Ga2SbP (P-4m2) by DFT-PBEsol → orientation-averaged phonon thermal conductivity at room temperature 23.15 W m⁻¹ K⁻¹, κ_ph(300 K) perpendicular to the c axis 24.53 W m⁻¹ K⁻¹, c-axis phonon thermal conductivity κ_ph at room temperature 20.40 W m⁻¹ K⁻¹, average lattice thermal conductivity of the isotopically pure crystal at room temperature 23.83 W m⁻¹ K⁻¹
NaMgAsO4 (I-4) by DFT (r2SCAN) → orientation-averaged phonon thermal conductivity at room temperature 3.988 W m⁻¹ K⁻¹, κ_ph(300 K) perpendicular to the c axis 4.375 W m⁻¹ K⁻¹, c-axis phonon thermal conductivity κ_ph at room temperature 3.213 W m⁻¹ K⁻¹, average lattice thermal conductivity of the isotopically pure crystal at room temperature 3.992 W m⁻¹ K⁻¹
CuSiSbS (R3m) by DFT (r2SCAN) (remark: doubtful: two programs disagree under PBEsol) → orientation-averaged phonon thermal conductivity at room temperature 10.05 W m⁻¹ K⁻¹, κ_ph(300 K) perpendicular to the c axis 10.73 W m⁻¹ K⁻¹, average lattice thermal conductivity of the isotopically pure crystal at room temperature 10.21 W m⁻¹ K⁻¹
zinc monoarsenide (Pbca) by PET-MAD-S 1.6 (machine-learned potential) → orientation-averaged phonon thermal conductivity at room temperature 3.371 W m⁻¹ K⁻¹, average lattice thermal conductivity of the isotopically pure crystal at room temperature 3.388 W m⁻¹ K⁻¹ [experiment: thermal conductivity 2 W/(m K) (295 K, total conductivity measured at 2-400 K)]
half-Heusler TiPtGe (F-43m), 3 GPa by PET-OMat-S (machine-learned potential) → orientation-averaged phonon thermal conductivity at room temperature 23.99 W m⁻¹ K⁻¹, average lattice thermal conductivity of the isotopically pure crystal at room temperature 24.74 W m⁻¹ K⁻¹
ordered Sn0.5Si0.5O2 (Cmmm), +1% [001] uniaxial strain by PET-OMat-S (machine-learned potential) → orientation-averaged phonon thermal conductivity at room temperature 19.52 W m⁻¹ K⁻¹, average lattice thermal conductivity of the isotopically pure crystal at room temperature 20.19 W m⁻¹ K⁻¹
Ga6AlBi7 (R3m) by DFT (r2SCAN) (remark: doubtful; metallic, and in good metals electrons carry most of the heat; the lattice part leaves out scattering by electrons, so may be too high) → orientation-averaged phonon thermal conductivity at room temperature 15.51 W m⁻¹ K⁻¹, κ_ph(300 K) perpendicular to the c axis 16.48 W m⁻¹ K⁻¹, average lattice thermal conductivity of the isotopically pure crystal at room temperature 15.61 W m⁻¹ K⁻¹
selenium trioxide (R-3c) by DFT (r2SCAN) → orientation-averaged phonon thermal conductivity at room temperature 39.06 W m⁻¹ K⁻¹, κ_ph(300 K) perpendicular to the c axis 32.35 W m⁻¹ K⁻¹, c-axis phonon thermal conductivity κ_ph at room temperature 52.47 W m⁻¹ K⁻¹, average lattice thermal conductivity of the isotopically pure crystal at room temperature 40.11 W m⁻¹ K⁻¹
ordered Ge0.25Si0.75 (P3m1), 8 GPa by DFT-PBEsol (remark: doubtful: two programs disagree under PBEsol) → orientation-averaged phonon thermal conductivity at room temperature 53.48 W m⁻¹ K⁻¹, κ_ph(300 K) perpendicular to the c axis 60.37 W m⁻¹ K⁻¹, c-axis phonon thermal conductivity κ_ph at room temperature 39.72 W m⁻¹ K⁻¹, average lattice thermal conductivity of the isotopically pure crystal at room temperature 59.31 W m⁻¹ K⁻¹ [experiment: Ge0.25Si0.75 (alloy, amorphous): thermal conductivity 0.76 W/(m K) (film, differential 3-omega), thermal conductivity 0.76 W/(m K) (298 K, cross-plane, sputtered film), thermal conductivity 0.76 W/(m K) (298 K, sputtered film, out-of-plane)]
pyrite-type magnesium peroxide by PET-OMat-S (machine-learned potential) → orientation-averaged phonon thermal conductivity at room temperature 28.69 W m⁻¹ K⁻¹, average lattice thermal conductivity of the isotopically pure crystal at room temperature 29.98 W m⁻¹ K⁻¹
aluminum vanadate (Cmcm) by DFT (r2SCAN) → orientation-averaged phonon thermal conductivity at room temperature 22.77 W m⁻¹ K⁻¹, average lattice thermal conductivity of the isotopically pure crystal at room temperature 22.80 W m⁻¹ K⁻¹
Mg2SSe (I-42d), -3% biaxial strain in the (001) plane by PET-OMAD-S+D3(BJ) (machine-learned potential) → orientation-averaged phonon thermal conductivity at room temperature 6.652 W m⁻¹ K⁻¹, κ_ph(300 K) perpendicular to the c axis 6.765 W m⁻¹ K⁻¹, c-axis phonon thermal conductivity κ_ph at room temperature 6.427 W m⁻¹ K⁻¹, average lattice thermal conductivity of the isotopically pure crystal at room temperature 6.828 W m⁻¹ K⁻¹
LiSrSb (P4/nmm) by DFT (r2SCAN) → orientation-averaged phonon thermal conductivity at room temperature 6.095 W m⁻¹ K⁻¹, κ_ph(300 K) perpendicular to the c axis 6.847 W m⁻¹ K⁻¹, c-axis phonon thermal conductivity κ_ph at room temperature 4.591 W m⁻¹ K⁻¹, average lattice thermal conductivity of the isotopically pure crystal at room temperature 6.283 W m⁻¹ K⁻¹
anatase (titanium dioxide), biaxial ε_∥ = +2%, (100) plane by PET-MAD-S 1.6 (machine-learned potential) → orientation-averaged phonon thermal conductivity at room temperature 6.370 W m⁻¹ K⁻¹, κ_ph(300 K) perpendicular to the c axis 7.528 W m⁻¹ K⁻¹, c-axis phonon thermal conductivity κ_ph at room temperature 4.054 W m⁻¹ K⁻¹, average lattice thermal conductivity of the isotopically pure crystal at room temperature 6.382 W m⁻¹ K⁻¹ [experiment: TiO2 (I41/amd): thermal conductivity 13.9 W/(m K) (film, 345 nm, in the basal plane, 295 K, beam-offset time-domain thermoreflectance), thermal conductivity 4.3 W/(m K) (film, 345 nm, along c, 295 K, time-domain thermoreflectance); TiO2 (anatase, I41/amd): thermal conductivity 5.7 W/(m K) (300 nm polycrystalline sputtered film, through-thickness, electrical conductivity below 3 S/m, pulsed light heating thermoreflectance)]
CaPbMo2O8 (I-4) by DFT (r2SCAN) → orientation-averaged phonon thermal conductivity at room temperature 1.697 W m⁻¹ K⁻¹, κ_ph(300 K) perpendicular to the c axis 1.761 W m⁻¹ K⁻¹, c-axis phonon thermal conductivity κ_ph at room temperature 1.568 W m⁻¹ K⁻¹, average lattice thermal conductivity of the isotopically pure crystal at room temperature 1.702 W m⁻¹ K⁻¹
CaMgSF2 (P4mm) by DFT (r2SCAN) (remark: doubtful: two programs disagree under PBEsol) → orientation-averaged phonon thermal conductivity at room temperature 8.255 W m⁻¹ K⁻¹, c-axis phonon thermal conductivity κ_ph at room temperature 6.198 W m⁻¹ K⁻¹, average lattice thermal conductivity of the isotopically pure crystal at room temperature 8.327 W m⁻¹ K⁻¹